{"compound": "LaPb2TaO6", "space_group": "I4/m, No. 87", "system": "at 6 GPa", "method": "rev-vdW-DF2", "calculated Eg (direct) [eV]": 1.843}
{"compound": "Ti4AuTl3", "space_group": "P4/mmm, No. 123", "method": "SevenNet-l3i5 (machine-learned potential)", "remark": "doubtful: it relaxed to a cell whose proportions differ from the given one's by over 8%", "E_form [eV atom⁻¹]": -0.02}
{"compound": "Mo2S3", "space_group": "P2_1/m, No. 11", "system": "+1.5% biaxial strain in the (001) plane", "method": "DFT (r2SCAN)", "unit-cell parameter a [angstrom]": 6.233, "lattice parameter b [angstrom]": 3.254, "c-axis length [angstrom]": 8.614, "ρ [g/cm3]": 5.626, "average nearest-neighbor distance ⟨dNN⟩ [angstrom]": 2.384, "shortest Mo–X distance (X in the first shell) [angstrom]": 2.325, "experiment": "unstrained Mo2S3 (monoclinic, P21/m): density 5.806 g/cm³ (calculated from unit cell, X-ray)"}
{"compound": "beta-Hf", "method": "hybrid DFT (HSE06)", "atomic volume [Å^3/atom]": 22.7, "experiment": "Hf (P63/mmc): volume 22.38 Å³/atom (diffraction)"}
{"compound": "Co2S3", "space_group": "R-3c", "system": "on the lattice of Mn2S3", "method": "hybrid DFT (HSE06)", "remark": "doubtful", "calculated electronic band gap [eV]": 0.93}
{"compound": "TaTcIrAl", "space_group": "P4_2/mmc, No. 131", "method": "LAK", "calculated electronic band gap [eV]": 0.00}
{"compound": "Nb3Ru4In", "space_group": "R-3m, No. 166", "method": "DFT (r2SCAN)", "unit-cell parameter a [angstrom]": 4.472, "c-axis length [angstrom]": 22.00, "ρ [g/cm3]": 10.43, "average nearest-neighbor distance ⟨dNN⟩ [angstrom]": 2.694, "shortest Nb–X distance (X in the first shell) [angstrom]": 2.665, "longest Nb–neighbour distance in the first coordination sphere [angstrom]": 3.179}
{"compound": "CsTlZn2P2", "space_group": "P-3m1, No. 164", "method": "DFT (LDA)", "atomic volume [Å^3/atom]": 23.9}
{"compound": "In4GaP4As", "space_group": "I-4m2, No. 119", "method": "MACE-MPA-0 (machine-learned potential)", "remark": "without LO-TO splitting", "top zone-centre optical mode [1/cm]": 329}
{"compound": "Ge2SiN4", "space_group": "I-42d", "system": "+2% uniaxial strain along [001], other dimensions held", "method": "DFT (r2SCAN)", "remark": "doubtful: two programs disagree under PBEsol", "E_strained − E_unstrained [meV per atom]": 4.347}
{"compound": "Sn3Pb3C4Ge2", "space_group": "Pmm2, No. 25", "system": "-1% uniaxial strain along [100]", "method": "DFT (r2SCAN)", "longest Ge–neighbour distance in the first coordination sphere [angstrom]": 2.698, "mean transverse strain ε_trans [%]": 0.211}
{"compound": "Mg4La2PtCd", "space_group": "Amm2, No. 38", "method": "DFT-PBEsol", "atomic volume [Å^3/atom]": 24.3}
{"compound": "SnGeIn4Se8", "space_group": "R3m, No. 160", "method": "r2SCAN-L", "R(589 nm) [%]": 31.51, "index of refraction at 589 nm": 3.324, "extinction coefficient at 589 nm": 0.846, "index of refraction at 193 nm": 1.277, "extinction coefficient at 193 nm": 2.048}
{"compound": "HfTaO4", "space_group": "P4/nmm, No. 129", "method": "CHGNet 0.3.0 (machine-learned potential)", "atomic volume [Å^3/atom]": 10.7}
{"compound": "delafossite LaCuO2", "space_group": "R-3m, No. 166", "system": "-0.8% biaxial strain in the (10-10) plane", "method": "hybrid DFT (HSE06)", "atomic volume [Å^3/atom]": 17.9, "experiment": "unstrained LaCuO2 (R-3m): volume 18.10 Å³/atom (diffraction)"}
{"compound": "Rh5Cu", "space_group": "P-3m1, No. 164", "method": "optPBE-vdW", "E_form [eV atom⁻¹]": 0.02}
{"compound": "PdAuAg2Sn6", "space_group": "P2, No. 3", "system": "+1.6% uniaxial strain along [100], other dimensions held", "method": "DFT (r2SCAN)", "calculated electronic band gap [eV]": 0.00}
{"compound": "elpasolite Cs2NaYBr6", "space_group": "Fm-3m", "system": "+0.8% biaxial strain in the (001) plane", "method": "DFT-PBEsol", "remark": "without LO-TO splitting", "top zone-centre optical mode [1/cm]": 203}
{"compound": "fcc Ar", "system": "+1.6% biaxial strain in the (111) plane", "method": "DSH", "remark": "doubtful: the differences between the cells may be largely numerical noise or rounding", "calculated Eg (direct) [eV]": 14.76, "experiment": "unstrained Ar (Fm-3m): band gap 14.2 eV (exciton series limit in absorption and reflection)"}
{"compound": "Mo2CrMn", "space_group": "Fm-3m, No. 225", "method": "r2SCAN+SOC", "DOS within ~0.2 eV of EF [states/eV per atom]": 0.922}
{"compound": "wurtzite InSb", "space_group": "P63mc", "system": "+2.4% uniaxial strain along [0001], other dimensions held", "method": "HSE12s", "calculated Eg (direct) [eV]": 0.199, "experiment": "unstrained InSb (zinc blende, F-43m): band gap 0.23 eV (literature experimental data extrapolated to 0 K)"}
{"compound": "Sc2FeCo3", "space_group": "R-3m, No. 166", "method": "DFT-PBEsol", "remark": "doubtful", "total magnetic moment per atom [Bohr magnetons per atom]": 0.52}
{"compound": "C14H24Pb2", "space_group": "C2/m, No. 12", "method": "r2SCAN+D3(BJ)", "calculated electronic band gap [eV]": 4.51}
{"compound": "LiTlTiF6", "space_group": "P312, No. 149", "system": "-1.5% biaxial strain in the (0001) plane", "method": "hybrid DFT (HSE06)", "calculated electronic band gap [eV]": 5.17}